When perovskite Ti₃AlN (at 1.5 GPa) is calculated with GGA-PBEsol, the calculated band gap is 0.00 eV.

We ran optB88-vdW on Ti₂SSe₃ (space group P3m1, trigonal) (remark: doubtful: it includes the strain energy of another functional's geometry) and found that its E_form is -1.24 eV/atom.

When CsTlVF₆ (space group Imma, orthorhombic) is calculated with r2SCAN meta-GGA, the largest atomic spin magnetic moment is 1.130 μ_B.

We ran GGA-PBE on Cd₂PbSSe₂ (space group I4̄m2, tetragonal) and found that its E_form is -0.52 eV/atom.

We ran optB86b-vdW on ZrSiC2 (space group Cm) (at 3 GPa) (remark: doubtful: the gap is so narrow that the bands may be inverted) and found that its directional harmonic mean hole mass ⟨1/mh*⟩⁻¹ is 1.674 m₀.

When TaVF (space group Cm, monoclinic) (+2% biaxial strain in the (001) plane) is calculated with GGA-PBEsol, the density of states within about 0.2 eV of the Fermi energy is 0.654 states/eV per atom, the mean Fermi speed is 3.245 10⁵ m/s, the energy difference ΔE with respect to the unstrained lattice is 8.135 meV per atom and the avg. in-plane stress (+ = tension) is 4.600 GPa.

We ran r2SCAN meta-GGA on SnGe (space group P6₃mc, hexagonal) (remark: doubtful: it includes the strain energy of another functional's geometry) and found that its E_form is 0.05 eV/atom.

When CaRu₂ZrO₆ (space group R32, rhombohedral) is calculated with GGA-PBE, the volume per atom is 11.3 Å^3/atom.

We ran GGA-PBEsol on LiBiPCl (space group Pmn21) (remark: without LO-TO splitting) and found that its highest phonon wavenumber at q = 0 (without LO–TO splitting) is 307 cm-1.

When In₃AlB₂N₆ (space group Cm, monoclinic) (at 10 GPa) is calculated with SCAN, the effective mass of electrons is 0.26 m₀.

When potassium niobate (KNbO₃) (space group P4mm, tetragonal) (-0.75% uniaxial strain along [110]) is calculated with r2SCAN meta-GGA, the calculated smallest valence-to-conduction band gap at the same k-point is 2.890 eV.

When titanium dioxide (TiO₂) (space group P4₂/mnm, tetragonal) (on the lattice of SnO2) is calculated with GGA-PBEsol (remark: doubtful), the elastic stiffness coefficient c11 is 145.6 GPa, the elastic stiffness coefficient c12 is 33.72 GPa, the Voigt-Reuss-Hill Poisson ratio ν_VRH is 0.181 and the longitudinal sound speed in the polycrystalline material is 7.451 km s⁻¹. Measurements on unstrained TiO2 (rutile, P42/mnm) find a C11 of 273 GPa (single crystal, 293 K), a C12 of 176 GPa (single crystal, 293 K), a Poisson's ratio of 0.278 (single crystal, 298 K, Hill average from single-crystal constants, ultrasonic pulse) and a longitudinal speed of sound of 9.253 km/s (single crystal, 298 K, Hill average from single-crystal constants, ultrasonic pulse).

When MnFeAl₂ (space group P4/mmm, tetragonal) (-1.5% uniaxial strain along [100]) is calculated with PET-OMat-S (machine-learned potential), the energy difference ΔE with respect to the unstrained lattice is 1.491 meV per atom and the σ (uniaxial, tension positive) is -2.563 GPa.

When GaB₂N₂P (space group Cm, monoclinic) is calculated with rev-vdW-DF2, the volume per atom is 12.9 Å^3/atom.

We ran GGA-PBE on LaAlTa2S8 (space group Cm) and found that its lattice parameter a is 18.32 Å, its lattice parameter b is 4.783 Å, its c lattice constant is 6.670 Å, its density ρ is 4.494 g cm⁻³, its mean nearest-neighbour distance is 2.342 Å and its lattice parameter β (conventional cell) is 97.48 deg.

We ran GGA-PBEsol on InAl₃O₆ (space group Cm, monoclinic) (on the lattice of InGa3O6) and found that its directional harmonic mean hole mass ⟨1/mh*⟩⁻¹ is 4.746 m₀.

We ran GGA-PBE on Ta₃VS₁₀ (space group P4mm, tetragonal) (at 3 GPa) and found that its density of states within about 0.4 eV of the Fermi energy is 0.485 states/eV per atom and its DOS spin polarization near EF is 9.25 %.

When W₂VN₃ (space group C2/m, monoclinic) is calculated with r2SCAN meta-GGA, the calculated band gap is 0.00 eV.

We ran DFT-LDA on Cs2PbZnBr6 (space group Pmm2) and found that its E_form is -1.50 eV/atom.

We ran CHGNet 0.3.0 (machine-learned potential) on AsTaO₄ (space group Cmcm, orthorhombic) and found that its volume per atom is 14.0 Å^3/atom.

When Na6CSe (space group P-6m2) (on the lattice of Na6CTe) is calculated with DFT-LDA, the calculated band gap is 0.00 eV.

When AlTaS4 (space group P-6m2) is calculated with PBE+D3(BJ), the E_form is -0.88 eV/atom.

When CuInS2 (space group P3m1) is calculated with PET-MAD-S 1.6 (machine-learned potential), the E_form is -0.58 eV/atom. In the lab, CuInS2 (I-42d) shows a formation enthalpy of -222 kJ/mol (give or take 0.034, from 902 to 1,110 K, by Knudsen-cell mass spectrometry).

We ran LDA+U on Nb₃VO₈ (space group Cmmm, orthorhombic) (-3% uniaxial strain along [010]) (remark: not the ground state) and found that its density of states within about 0.4 eV of the Fermi energy is 0.457 states/eV per atom, its DOS spin polarization near EF is 10.62 % and its largest atomic spin magnetic moment is 2.152 μ_B.